- InGa2Sb3 (I-4m2): PBEsol (remark: without LO-TO splitting) ω_max(Γ) 209 cm-1
- Ta2O5 (010) (No. 65), 19.5-Å-thick slab: LAK ionization energy 5.89 eV
- Mg2ZnO3 (No. 164), substitutional Sn on the Mg site (Sn_Mg), +1.2% (0001) biaxial strain ({111} of the parent cubic lattice), 1 out of 8 replaced: PET-OMAD-S (machine-learned potential) energy of substitution 5.89 eV
- In3PSb2 (No. 8): PBEsol a 7.710 Å, unit cell dimension b 13.38 Å, unit-cell parameter c 4.458 Å
- L12 Fe3Pt: WC density of states N(E) averaged over approximately E_F ± 0.2 eV 1.240 states/eV per atom, average electron speed at the Fermi level 3.083 10⁵ m/s, spin polarization near E_F -24.25 %, largest single-site spin moment (m_max) 2.461 μB; vs experimental value: ordered moment 2.7 μB (Cu3Au type, for Fe, 4.2 K, atomically ordered)
- BaHfAl4 (F-43m), Zr substituting for Hf, 1 in 4: AM05 (remark: doubtful: it includes the strain energy of another functional's geometry) energy of substitution -0.51 eV
- ilmenite-type MgTiO3 (0001), 9.4-Å-thick slab: PBE surface energy γ 1.76 J m-2
- LiTi2O4 (No. 141), neutral O-site vacancy (V_O), 28-atom cell, μ_i = μ_i(pure element): r2SCAN formation energy 6.32 eV
- Sn2Si3C4Ge (11-20) (No. 156), 5.2-Å-thick slab: r2SCAN electron work function 4.81 eV
- wurtzite MgTe, neutral Mg self-interstitial (Mg_i), supercell size: 36 atoms, chemical potential limit: Te-rich: r2SCAN+D4 (remark: doubtful: it includes the strain energy of another functional's geometry) formation energy 4.45 eV
- Ta2V2CN3 (No. 42): PBE average distance d_avg from C to the 6 nearest atoms 2.172 Å
- Hf4Se3Te5 (No. 156), substitutional P on the Se site (P_Se) (site 3 of 3), 11.1% P-doped: PBE+D3(BJ) a 3.806 Å, unit-cell parameter c 25.52 Å, average of the 3 shortest interatomic distances from the doping site 2.522 Å, relative change in mean atomic volume -1.256 %
- TaNO (C2/m), (100) surface, 12.4 Å film: HSE06@PBE calculated direct band gap 3.938 eV; vs experimental value: bulk TaNO (C2/m): smallest direct gap 2.59 eV (powder, optical)
- InGaAlAs3 (P3m1), (11-20) surface, 8.2 Å film: r2SCAN+rVV10 ionization energy 5.35 eV
- MoIr (11-20) (No. 187), 9.6-Å-thick slab: PBEsol surface energy γ 3.41 J m-2
- Hf2Se3S (No. 8): r2SCAN+rVV10 calculated energy band gap 0.68 eV; vs experimental value: Hf2Se3S (alloy, P-3m1): band gap 1.35 eV (300 K, optical absorption edge)
- Cd2HgSeTe2 (No. 156): HSEsol calculated direct band gap 0.439 eV
- chalcopyrite MgSiAs2 (110) (No. 122), 4.2-Å-thick slab: revPBE+D3(BJ) calculated energy band gap 1.21 eV; vs experimental value: bulk MgSiAs2 (I-42d): optical gap 1.83 eV (at an unstated temperature)
- NbS2, neutral S-site vacancy (V_S) in a sheet, 36-atom simulation cell: PBE thickness between the outermost atoms 3.365 Å, avg. 1NN radial relaxation around the defect (+ outward, − inward) 0.446 Å, maximum atomic displacement in the host lattice 0.461 Å
- Na3LiI4 (No. 215): PBEsol+D3(BJ) calculated largest energy gap near the Fermi level 3.988 eV, calculated electronic gap between occupied and empty levels 3.988 eV
- In3PAs2 (11-20) (No. 156), 4.3-Å-thick slab: PBE+D3(BJ) calculated energy band gap 1.69 eV; vs experimental value: bulk In3PAs2 (alloy, F-43m): band gap 0.7 eV (0 K, transmission edge and photoluminescence)
- 2H-GaS, ultrathin sheet, 1-layer-thick film: PBE+D3(BJ) cleaving energy 0.29 J m-2
- PdTeSe (001) (No. 12), 11.5-Å-thick slab: PBE electron work function 5.07 eV
- NiO (No. 225): r2SCAN (remark: not the ground state; doubtful) mean atomic volume 9.2 Å³/atom; vs experimental value: volume 9.12 Å³/atom (diffraction)
- Mo3S4SeTe (No. 8), substitutional Br on the S site (Br_S) (site 1 of 4), substitution level 1/20: PBE+D3(BJ) energy of substitution 1.66 eV
- WMoS2Te2 (No. 8): PET-MAD-S 1.6+D3(BJ) (machine-learned potential) G_VRH 37.98 GPa, VRH Young's modulus 91.47 GPa, VRH Poisson's ratio 0.204
- CaAl2Ga2O7 (No. 2): PBE ΔH_f -2.55 eV per atom
- Al3Ga3P2As3Sb (No. 8): GW (G0W0@PBE) calculated energy band gap 1.46 eV
- beta-Si3N4, neutral N-site vacancy (V_N) (site 1 of 2), 28-atom simulation cell: LDA calculated largest energy gap near the Fermi level 2.434 eV, calculated electronic gap between occupied and empty levels 0.000 eV; vs experimental value: undoped Si3N4 (amorphous): band gap 5.0 eV (298 K)
- Ge3N4 (No. 220), substitutional C on the N site (C_N), 3.12% C-doped: LDA (remark: doubtful) calculated largest energy gap near the Fermi level 0.783 eV
- AlB5N6 (Cm), sheet, 1 layer: LDA (remark: doubtful) ionization energy 5.88 eV
- GaAl3N4 (Pm), Zn substituting for Al (site 3 of 3), 1 in 12: LDA (remark: doubtful: the moment doesn't fit the electron count, so bands are partly filled on this k-mesh) total spin moment m_s of the cell 0.802 μB, largest single-site spin moment (m_max) 0.220 μB